Computed values

r2SCAN meta-GGA predicts that FeGa$_3$ (iron trigallide) [No. 136] has a V/N of 15.5 Å³ per atom. When it is measured, the volume is 16.07 Å³/atom (diffraction).

r2SCAN meta-GGA gives scheelite-type calcium tungstate a V/N of 13.0 Å³ per atom. Experiment gives it a volume of 13.04 Å³/atom (298 K, diffraction).

r2SCAN meta-GGA gives orthorhombic V3GaC [Cmcm] a V/N of 12.0 Å³ per atom.

r2SCAN meta-GGA predicts that TiNi4P2 [P42/mnm] has a V/N of 11.5 Å³ per atom.

r2SCAN+rVV10 predicts that Bi$_3$In$_4$Sb [No. 215] has a V/N of 37.0 Å³ per atom.

r2SCAN meta-GGA predicts that Ti3O4 [I4/mmm] has a V/N of 9.9 Å³ per atom.

r2SCAN meta-GGA predicts that Ba2YPaO6 [Fm-3m] has a V/N of 17.0 Å³ per atom.

r2SCAN+rVV10 gives stannite Cu$_2$HgSiTe$_4$ a V/N of 27.5 Å³ per atom.